DFT results

| crystal | symmetry | system | theory | remark | result | observed |
|---|---|---|---|---|---|---|
| ZnCd2SeTe2 | I-4m2, No. 119 | - | PBEsol | - | lowest zone-center optical phonon frequency (negative if imaginary) 39.04 cm^-1; average κ_L at 300 K 5.336 W m⁻¹ K⁻¹; lattice contribution to the thermal conductivity normal to the c axis at 300 K 5.834 W m⁻¹ K⁻¹; κ_l,avg (300 K, no isotope scattering) 5.441 W m⁻¹ K⁻¹ | - |
| Ga2Y | P6/mmm, No. 191 | - | SCAN | doubtful: it includes the strain energy of another functional's geometry | ΔE_f -0.82 eV/atom | formation enthalpy = -204.3 kJ/mol (powder, high-temperature direct synthesis calorimetry) |
| Ge3Sn | P-4m2, No. 115 | - | PET-OMAD-S (machine-learned potential) | - | modulus of rigidity (Hill average) 28.57 GPa; polycrystalline Young's modulus (Hill) 73.05 GPa; elastic modulus C11 97.79 GPa; elastic modulus C12 25.17 GPa; elastic modulus C13 41.74 GPa; elastic modulus C33 81.64 GPa | - |
| Cu | Fm-3m | -2.25% biaxial strain in the (001) plane, other dimensions held | LDA | - | electronic DOS in a window of about ±0.2 eV centered on the Fermi energy 0.269 states/eV per atom; mean magnitude of the group velocity on the Fermi surface 11.65 10⁵ m/s; direction-averaged Drude plasma frequency 9.735 eV; free-carrier plasma energy in the ab plane 9.732 eV; Drude ħω_p (c-axis component) 9.740 eV; orientation-averaged ρλ product 6.099 10⁻¹⁶ Ω m² | unstrained Cu (Fm-3m): plasma energy = 9.3 eV (bulk, Drude parameter), plasma energy = 9 eV (approximate, Drude plasma energy) |
| InSc2N3 | I4/mmm, No. 139 | - | PBEsol on HSE06 bands+SOC | - | direction-averaged μ_e at 300 K 312.6 cm²/(V s); mobility of electrons within the basal plane at T = 300 K 468.7 cm²/(V s); electron mobility along the c axis at 300 K 0.315 cm²/(V s); electron mobility parallel to the applied stress at 300 K 0.315 cm²/(V s); average electron mobility perpendicular to the stress at 300 K 468.7 cm²/(V s); out-of-plane (c-axis) hole mobility at 300 K 2.332 cm²/(V s) | - |
| zinc blende ZnTe | - | +3% uniaxial strain along [111], other dimensions held | PBEsol | doubtful | σ_uniaxial (tensile > 0) 2.727 GPa | - |
| Zr2HfN3 | I4/mmm, No. 139 | - | MACE-MPA-0 (machine-learned potential) | without LO-TO splitting | highest-frequency Γ mode without LO–TO splitting 453 cm^-1 | - |
| AlB2-type scandium diboride | P6/mmm, No. 191 | +1.5% shear strain between [11-20] and [0001] | PW91 | - | electronic DOS in a window of about ±0.2 eV centered on the Fermi energy 0.312 states/eV per atom; mean magnitude of the group velocity on the Fermi surface 5.917 10⁵ m/s; direction-averaged Drude plasma frequency 5.507 eV; orientation-averaged ρλ product 10.09 10⁻¹⁶ Ω m²; strain energy 1.265 meV per atom; shear stress component 2.708 GPa | - |
| calcite CaCO3 | R-3c | - | PBEsol | - | length of lattice vector a 5.007 Å; cell length c 16.86 Å; ρ 2.725 g/cc; average nearest-neighbor distance ⟨d_NN⟩ 1.506 Å; min. O–1NN distance 1.295 Å; d_max from O to its first coordination shell 1.295 Å | a = 4.99, c = 17.04 Å (calcite), density = 2.71 g/cm³ (trigonal (marble)) |
| ZnHgMgTe3 | P3m1, No. 156 | - | PBEsol | - | m_e* 0.05 mₑ | - |
| zinc blende cadmium monosulfide | - | -1.5% biaxial strain in the (111) plane | Stillinger-Weber (force field) | - | atomic volume 24.3 Å3/atom | unstrained CdS (F-43m): volume = 24.81 Å³/atom (diffraction) |
| ZnMgSSe | Pmm2, No. 25 | +1.6% biaxial strain in the (010) plane | PBEsol | - | length of lattice vector a 4.018 Å; lattice constant b 3.947 Å; cell length c 5.756 Å; ρ 3.651 g/cc; average nearest-neighbor distance ⟨d_NN⟩ 2.413 Å; min. Se–1NN distance 2.444 Å | - |
| AlIn2P3 | I-4m2, No. 119 | - | HSE06@PBE | - | computed energy gap 2.09 eV | - |
| GaRu2Ti | P4/mmm, No. 123 | on the lattice of TiRu2Al | PBEsol | - | room-temperature resistivity 13.2 micro-ohm cm | - |
| NiAs-type palladium monotelluride | - | - | PBEsol | - | Debye temperature (elastic) 195.9 K | Debye temperature = 213 K (NiAs-type hexagonal, single crystal, calorimetric, low-temperature specific heat) |
| fcc gold | - | at 12 GPa | PBEsol | - | atomic volume 16.1 Å3/atom | Au (Fm-3m) at ambient pressure: volume = 16.88 Å³/atom (293 K, diffraction) |
| antifluorite dirubidium sulfide | - | - | PBE | - | m_e* 0.34 mₑ | - |
| MoWC | I-4m2, No. 119 | - | PBEsol | - | length of lattice vector a 4.270 Å; cell length c 7.985 Å; ρ 13.32 g/cc; average nearest-neighbor distance ⟨d_NN⟩ 2.068 Å | - |
| SbGaNAs | Pmm2, No. 25 | - | MACE-MPA-0 (machine-learned potential) | doubtful: it relaxed to a cell whose proportions differ from the given one's by over 8%; without LO-TO splitting | highest-frequency Γ mode without LO–TO splitting 385 cm^-1 | - |
| magnesite (magnesium carbonate) | - | +1.6% biaxial strain in the (10-10) plane | PBEsol | - | cell length c 15.12 Å; ρ 2.948 g/cc; average nearest-neighbor distance ⟨d_NN⟩ 1.456 Å; min. C–1NN distance 1.294 Å; d_max from C to its first coordination shell 1.295 Å; strain component in the direction normal to (10-10) -0.894 % | unstrained MgCO3 (R-3c): density = 2960 kg/m³, or 2.96 g/cm³ (298 K); unstrained MgCO3 (magnesite, R-3c): a = 4.633, c = 15.013 Å (single crystal, X-ray diffraction) |
| bcc elemental potassium | - | - | r2SCAN+rVV10 | - | electronic DOS in a window of about ±0.2 eV centered on the Fermi energy 0.684 states/eV per atom; mean magnitude of the group velocity on the Fermi surface 9.155 10⁵ m/s | - |
| alpha-diplatinum silicide | - | at 6 GPa | SevenNet-l3i5 (machine-learned potential) | doubtful: this method may have relaxed the cell to another structure than the given one | lowest zone-center optical phonon frequency (negative if imaginary) 136.7 cm^-1 | - |
| RhV3 | Pm-3n, No. 223 | - | PBEsol | - | length of lattice vector a 4.719 Å; ρ 8.080 g/cc; average nearest-neighbor distance ⟨d_NN⟩ 2.429 Å | a = 4.767 Å (A15, quenched from 1200 C, X-ray diffraction) |
| alpha-quartz silicon(IV) oxide | P3_221, No. 154 | - | PET-OMAD-S (machine-learned potential) | - | modulus of rigidity (Hill average) 40.75 GPa; polycrystalline Young's modulus (Hill) 87.52 GPa; elastic modulus C11 79.84 GPa; elastic modulus C12 6.89 GPa; elastic modulus C13 10.95 GPa; elastic modulus C33 92.08 GPa | shear modulus = 45.6 GPa (quartz), Young's modulus = 95.6 GPa (single crystal, Hill average of measured single-crystal constants), C11 = 86.05 GPa (α-quartz, single crystal, 298 K, constant electric field), C12 = 7.1 GPa (α-quartz, single crystal, 298 K, constant electric field, average of literature values), C13 = 11.93 GPa (α-quartz), C33 = 105.98 GPa (α-quartz) |